Simulation summary

compound; symmetry; system; functional; remark; computed electronic band gap [eV]; observed
Mg2CeCu9; P63/mmc, hexagonal; -; revPBE; -; 0.00; band gap = 0 eV (a metal, no gap)
Sn3Si5; Cmm2; +2% uniaxial strain along [100], other dimensions held; HSE06; -; 0.41; -
Al2InGaO6; P-3m1, trigonal; ε_biax = -0.8% in the (0001) plane; HSE06@PBE; -; 4.19; -
IrCo3Si4; R3, rhombohedral; -; rVV10; -; 0.00; -
AsSbSTe2; R3m, rhombohedral; external pressure of 4 GPa; HSE06@PBE; doubtful: the step to a band edge, which was taken from another method's bands, may not hold here; 0.20; -
BN (boron nitride); P-6m2, hexagonal; ε_biax = +2% in the (0001) plane; HSE06; -; 5.57; unstrained BN (P-6m2): optical gap = 6.04 eV (deep-UV cryogenic micro-photoluminescence of the exciton)
W3MoS7Se; P3m1, trigonal; -; GFN1-xTB (tight binding); -; 1.05; -
TiSiO4; Cmmm; +1% uniaxial strain along [001]; TASK; -; 1.92; -